DFT results

* Ag₂ZnSiO₄ (Pc), -0.5% uniaxial strain along [001]: DFT-HSE06 longest distance from O to its first shell of neighbours 1.642 Å, mean transverse strain 0.201 %
* LaYIn₂S₆ (Pmn2₁): DFT-r2SCAN volume 22.9 Å³/atom
* Pt₂Si (I4/mmm), -2% uniaxial strain along [001]: DFT-r2SCAN resistivity times mean free path, ρλ (in the basal plane) 16.70 10⁻¹⁶ Ω m², resistivity times mean free path, ρλ (along c) 6.370 10⁻¹⁶ Ω m², energy relative to the unstrained cell 3.936 meV/atom, uniaxial stress, positive in tension -3.752 GPa
* P2Se (P21/m), +0.75% biaxial strain in the (001) plane: r2SCAN+D3(BJ) (remark: without LO-TO splitting) highest zone-center phonon 458 cm-1
* BaHBr2 (P2/m): N12 volume 28.6 Å³/atom
* In₃Ga₂P₄Sb (Cm), +1.5% shear strain between [100] and [010]: DFT-PBEsol energy relative to the unstrained cell 0.476 meV/atom, shear stress 0.410 GPa
* Y₃AlC (Pm-3m): PET-OMAD-S (machine-learned potential) volume 22.6 Å³/atom
* SnS₂ (Pbcn): MACE-MPA-0 (machine-learned potential) lowest optical phonon at the zone centre (negative if imaginary) 38.93 cm⁻¹
* Mg₂Sc₂Rh₃ (R-3m): DFT (LDA) (remark: doubtful: it includes the strain energy of another functional's geometry) formation energy -0.67 eV/atom
* NaAlSe₂ (I-42d): r2SCAN-L volume 25.7 Å³/atom [experiment: NaAlSe2 (C2/c): volume = 24.88 Å³/atom (diffraction)]
* Cd₂InPN₄ (Pmn2₁): PET-OMat-S (machine-learned potential) formation energy -0.10 eV/atom
* B₂NP (Pmc2₁), +2.4% biaxial strain in the (001) plane: WC calculated smallest direct gap 0.880 eV